{"formula": "InGaP2", "sg": "Cm", "case": "(010) surface, 4.0 Å film", "xc": "r2SCAN+SOC", "remark": "doubtful: it includes the strain energy of another functional's geometry", "specific surface energy [J/m²]": 0.62}
{"formula": "monoclinic Au1 Ba8 N2", "sg": "#12", "xc": "HSE06", "average DOS within approximately ±0.4 eV of the Fermi level [states/eV per atom]": 0.712, "shear modulus (VRH average) [GPa]": 2.66, "Young's modulus E in the Hill approximation [GPa]": 7.16, "Hill-averaged Poisson ratio": 0.344}
{"formula": "rhombohedral Au3 Bi1 Ca4", "sg": "#166", "xc": "PET-OMat-S (machine-learned potential)", "B0 [GPa]": 42}
{"formula": "NbMoSn2S8", "sg": "Pmm2", "case": "Ga substituting for Sn (site 2 of 2), 1 in 4", "xc": "BEEF-vdW", "average DOS within approximately ±0.4 eV of the Fermi level [states/eV per atom]": 0.558}
{"formula": "cubic Ag1 B1 C4 N4", "sg": "#215", "case": "Al_N, 1/16 substitution", "xc": "HSE06", "ΔE_sub [eV]": 4.05}
{"formula": "tetragonal In1 Pd14 Sb1", "sg": "#123", "case": "Sb_Pd^{0} (site 2 of 5), supercell size: 32 atoms", "xc": "r2SCAN", "average outward displacement of the defect's nearest neighbors [Å]": 0.001, "maximum atomic displacement in the host lattice [Å]": 0.079}
{"formula": "trigonal ordered In0.5Al1.5NP", "sg": "#156", "case": "(11-20) facet, film 8.8 angstroms in thickness", "xc": "HSEsol", "theoretical min. direct gap [eV]": 1.122}
{"formula": "monoclinic Ag1 Bi1 Se3 Sr1", "sg": "#11", "case": "(010) facet, film 6.3 angstroms in thickness", "xc": "HLE17", "electron affinity (EA) [eV]": 4.61}
{"formula": "TaNbC", "sg": "P3m1", "xc": "r2SCAN", "average DOS within approximately ±0.4 eV of the Fermi level [states/eV per atom]": 0.290}
{"formula": "Föppl-structure LiO", "case": "As_O, dopant: As, 2.78%", "xc": "HSEsol", "remark": "doubtful", "theoretical widest DOS gap near the Fermi level EF [eV]": 1.261, "measured": "undoped LiO (P63/mmc): optical gap 3.0 eV (powder, 295 K, UV/Vis diffuse reflectance)"}
{"formula": "monoclinic N1 O1 P1", "sg": "#9", "case": "F_O, 1/12 substitution", "xc": "HSEsol", "remark": "doubtful", "theoretical widest DOS gap near the Fermi level EF [eV]": 2.718}
{"formula": "hexagonal Al1 C2 Mg1 V4", "sg": "#187", "case": "Al_V^{0} (site 1 of 2), vs. pure elements, 32 atoms/cell", "xc": "PBEsol", "E_f [eV]": 1.59}
{"formula": "Hg2GePbP4", "sg": "I-4", "xc": "PBEsol", "shear modulus (VRH average) [GPa]": 29.88, "Young's modulus E in the Hill approximation [GPa]": 77.82, "elastic constant C11 [GPa]": 91.63, "elastic constant C12 [GPa]": 52.66, "elastic constant C13 [GPa]": 53.16, "elastic constant C33 [GPa]": 89.32}
{"formula": "V2Co2Au", "sg": "P4/mbm", "case": "neutral Au vacancy, 30-atom cell", "xc": "PBEsol", "average DOS within approximately ±0.4 eV of the Fermi level [states/eV per atom]": 1.001}
{"formula": "tetragonal Ca1 Cu6 Si2", "sg": "#123", "case": "Ca_Si^{0}, supercell size: 36 atoms", "xc": "r2SCAN", "average outward displacement of the defect's nearest neighbors [Å]": 0.200, "maximum atomic displacement in the host lattice [Å]": 0.268}
{"formula": "cubic Mn11 Si5", "sg": "#221", "case": "Al_Si (site 1 of 3), 1/10 substitution", "xc": "r2SCAN", "remark": "doubtful", "average DOS within approximately ±0.4 eV of the Fermi level [states/eV per atom]": 0.563, "spin polarisation in the vicinity of the Fermi level [%]": 94.66, "net spin magnetic moment per cell [μB]": 1.001, "highest spin moment of any atom [μB]": 3.155}